Computed values

crystal, symmetry, method, result, experimental value
wurtzite copper hydride, -, B3LYP, formation energy per atom 0.09 eV atom⁻¹, formation enthalpy = 5.1 kcal/mol (298 K)
ZnCr2O4, Fd-3m, revPBE+D3, lattice parameter a 8.340 Å, "a = 8.327 Å (spinel, X-ray diffraction)"
cesium antimonide (Cs2Sb), Pnma, r²SCAN+rVV10, formation energy per atom -0.62 eV atom⁻¹, -
olivine lithium nickel phosphate, -, r²SCANh, theoretical minimum direct band gap 4.91 eV, "optical gap = 5.1 eV (powder, main absorption edge in diffuse reflectance)"
CdSb-type zinc monoantimonide, -, r²SCAN+rVV10, theoretical minimum direct band gap 0.70 eV, -
thallium cadmium iodide (Tl4CdI6), P4/mnc, vdW-DF3-opt2, theoretical minimum direct band gap 1.90 eV, band gap = 2.8 eV
Ag2GeS3, Cmc21, revPBE+D3, mean atomic volume 21.4 Å3/atom, volume = 22.06 Å³/atom (diffraction)
AlTa4C3 MAX phase, -, r²SCAN-L, mean atomic volume 12.9 Å3/atom, "volume = 12.64 Å³/atom (293 K, diffraction)"